Computed values

Ta4AlC3 (space group P63/mmc)
functional: OFR2
lattice constant a: 3.120 Å
lattice constant c: 24.107 Å
experiment: a = 3.112, c = 24.111 Å (293 K, diffraction)

perovskite KZnF3 (space group Pm-3m)
functional: r2SCAN+rVV10
lattice constant a: 4.027 Å
experiment: a = 4.06 Å (E2_1 (perovskite type))

alpha-InCl (space group P213)
functional: r2SCAN0
lattice constant a: 12.437 Å
experiment: a = 12.37 Å (cubic)

K2EuSiSe5 (space group P21/c)
functional: DFT (PBE)
lattice constant a: 11.779 Å
lattice constant b: 10.019 Å
lattice constant c: 8.980 Å
cell angle β: 90.76 degrees

tetragonal perovskite barium titanate
functional: B3LYP
lattice constant a: 3.960 Å
lattice constant c: 4.343 Å
experiment: a = 3.992, c = 4.036 Å (tetragonal, bulk)

monoclinic strontium aluminate
functional: r2SCAN0
lattice constant a: 5.137 Å
lattice constant b: 8.766 Å
lattice constant c: 8.407 Å
cell angle β: 93.49 degrees
experiment: a = 8.447, b = 8.816, c = 5.163 Å (diffraction, on the paper's own axes)

Ba(IO3)2·H2O (space group C2/c, No. 15)
functional: r2SCAN0
lattice constant a: 13.150 Å
lattice constant b: 8.018 Å
lattice constant c: 8.958 Å
cell angle β: 131.24 degrees
experiment: b = 7.981 Å (single crystal, 295 K, single-crystal X-ray diffraction, on the paper's own axes)

alamosite (lead metasilicate)
functional: r2SCAN+rVV10
lattice constant a: 11.153 Å
lattice constant b: 7.001 Å
lattice constant c: 12.904 Å
cell angle β: 119.65 degrees
experiment: a = 11.195, b = 7.037 Å (single crystal, single-crystal X-ray diffraction, on the paper's own axes)

fluorite-type AuGa2
functional: optB86b-vdW
lattice constant a: 6.164 Å
experiment: a = 6.06 Å (C1 (fluorite or antifluorite type))

ErAu2 (space group I4/mmm)
functional: r2SCANh
lattice constant a: 3.678 Å
lattice constant c: 8.925 Å
experiment: a = 3.662, c = 8.92 Å (diffraction)

tetragonal thallium indium diselenide
functional: B3LYP
lattice constant a: 8.506 Å
lattice constant c: 7.063 Å
experiment: a = 8.084, c = 6.844 Å (TlSe type, 298 K, X-ray powder diffraction)

zinc-blende AlAs (space group F-43m)
functional: DFT (PBEsol)
lattice constant a: 5.676 Å
experiment: a = 5.66 Å (zincblende, 291 K)

β-pyrochlore CsOs2O6
functional: PBE0
lattice constant a: 10.145 Å
experiment: a = 10.149 Å (β-pyrochlore)

corundum-type titanium(III) oxide
functional: r2SCAN+D4
lattice constant a: 5.084 Å
lattice constant c: 13.724 Å
experiment: a = 5.157, c = 13.61 Å (corundum, 296 K, X-ray diffraction)

LuAg2 (space group I4/mmm, No. 139)
functional: HSEsol
lattice constant a: 3.612 Å
lattice constant c: 9.092 Å
experiment: a = 3.628, c = 9.113 Å (MoSi2 type)

phosphorus pentaselenide (space group P2_1/c, No. 14)
functional: r2SCAN+D3
lattice constant a: 6.958 Å
lattice constant b: 20.425 Å
lattice constant c: 5.778 Å
cell angle β: 113.90 degrees

TiBr4 (space group Pa-3)
functional: r2SCAN+rVV10
lattice constant a: 11.079 Å
experiment: a = 11.25 Å (cubic, SnI4 type)

ytterbium dialuminide (space group Fd-3m, No. 227)
functional: vdW-DF3-opt2
lattice constant a: 7.821 Å
experiment: a = 7.884 Å (powder XRD)

beta-magnesium molybdate (space group C2/m, No. 12)
functional: LAK
lattice constant a: 10.298 Å
lattice constant b: 9.285 Å
lattice constant c: 7.031 Å
cell angle β: 106.99 degrees

BaZnP2O7 (space group P-1)
functional: PBE0
lattice constant a: 5.325 Å
lattice constant b: 7.493 Å
lattice constant c: 7.599 Å
cell angle α: 102.76 degrees
cell angle β: 93.00 degrees
cell angle γ: 94.16 degrees

A15 Mo3Al
functional: revPBE
lattice constant a: 4.984 Å
experiment: a = 4.95 Å (A15)

LuNiC2 (space group Amm2, No. 38)
functional: DFT (PBEsol)
lattice constant a: 3.416 Å
lattice constant b: 4.455 Å
lattice constant c: 5.878 Å
experiment: a = 3.451, b = 4.479, c = 5.986 Å (single crystal, 298 K, single-crystal XRD, on the paper's own axes)

Mn2ZnAs2 (space group P-3m1, No. 164)
functional: DFT (PBE)
lattice constant a: 3.978 Å
lattice constant c: 6.624 Å
experiment: a = 4.099, c = 6.572 Å (diffraction)

rock-salt europium sulfide (space group Fm-3m, No. 225)
functional: AM05
lattice constant a: 5.739 Å
experiment: a = 5.969 Å (rock salt)